Simulation summary

Crystal & Space group & Case & Method & Remark & Result & experiment \\
\hline
Be2Co4GaGe & R-3m & (11-20) surface, 5.8 Å film & GGA-PBEsol & - & N(E) within ~0.2 eV of EF 0.990 states/eV per atom & - \\
gold & - & thin (311)-oriented layer, roughly 9 Å in thickness, outermost Au sites occupied by Al & GGA-PBEsol & - & average nearest-neighbor distance 2.595 Å; thickness t measured between outermost atomic centres 6.462 Å; distance from a substituted site to the nearest host atom in the film 2.534 Å & - \\
ScAl2InO6 & No. 146 & - & GGA-PBEsol & - & VRH shear modulus G 101.5 GPa; Young's modulus (Voigt–Reuss–Hill average) 257.6 GPa; C11 378.1 GPa; C12 167.6 GPa; C13 96.68 GPa; C33 251.4 GPa & - \\
TiSb2 & I4/mcm & Zr substituting for Ti, 1 in 8 & PET-OMat-S (machine-learned potential) & - & substitution energy -0.28 eV & - \\
skippenite (Bi2Se2Te) & - & - & PET-MAD-S 1.6+D3(BJ) (machine-learned potential) & - & cell volume per atom 30.7 Å^3/atom & volume = 29.43 Å³/atom (diffraction) \\
epsilon-FeSi & P213 & neutral Si vacancy, 32-atom cell & GGA-PBE & doubtful: the moment doesn't fit the electron count, so bands are partly filled on this k-mesh & total magnetic moment per cell 4.218 μB; maximum spin magnetic moment on a single atom 1.123 μB & - \\
MnBi2Se2Te2 & No. 166 & two-dimensional (2D) nanosheet, 1 monolayer & SevenNet-l3i5+D3(BJ) (machine-learned potential) & - & cleavage energy 0.41 J/m² & - \\
bcc iron (001) surface & No. 229 & d_slab = 17.0 Å & EAM (force field) & - & surface formation energy 2.46 J/m² & Fe (Im-3m): mean surface energy = 1.95 J/m² \\
bismuth bromide & No. 162 & two-dimensional (2D) nanosheet, 2L & PBE+D3(BJ) & - & cleavage energy 0.18 J/m² & - \\
tin monoxide & No. 31 & two-dimensional (2D) nanosheet, 1 monolayer & r2SCAN+rVV10 & - & theoretical energy band gap 2.91 eV & SnO (P4/nmm): optical gap = 4.2 eV (nanostructure, 1 layer, electron energy-loss onset) \\
CaHgGeSb2 & No. 187 & point defect Sc_{Ca}, substituted fraction x = 1/6 & GGA-PBEsol & - & substitution energy 0.03 eV & - \\
In2TeSe & No. 160 & - & PBE+D3(BJ) & without LO-TO splitting & highest-frequency Γ mode without LO–TO splitting 209 cm^-1 & - \\